formula & system & experiment & theory & density of electronic states g(E) within roughly 0.2 eV on either side of the Fermi level [states/eV per atom] & spin polarization near EF [%] & maximum local spin moment [μB] & strain energy [meV per atom] & average of the two in-plane principal stresses (tension taken as positive) [GPa] \\
\hline
CaCu5-type LaCo5 & +2.4% (11-20) biaxial strain & unstrained LaCo5 (P6/mmm): ordered moment 1.76 μB (for Co, 293 K, time-of-flight neutron powder diffraction) & DFT-PBEsol & 1.546 & -79.26 & 1.487 & 7.013 & 3.618 \\